Simulation summary

According to DFT-PBE, SrHgF₃ (strontium mercury fluoride) [R3c] has a formation energy from the elements of -2.71 eV atom⁻¹.
At the DFT-PBEsol level, BaC₂ (barium carbide) [I4/mmm] (on the lattice of SrC2) shows a lowest Γ-point phonon frequency excluding acoustic modes (imaginary reported as negative) of 59.98 cm⁻¹, a direction-averaged optical dielectric constant of 4.147 and a n∞ (orientational average) of 2.037.
At the DFT-PBE level, ScCu₃In₂O₆ (scandium copper indium oxide) [C2/m] shows a theoretical direct band gap of 1.026 eV.
Experimentally, HfN (Fm-3m) has a volume of 11.53 Å³/atom (diffraction). At the DFT-PBE level, HfN (hafnium nitride) [P6₃/mmc] shows a cell volume per atom of 11.6 Å³/atom.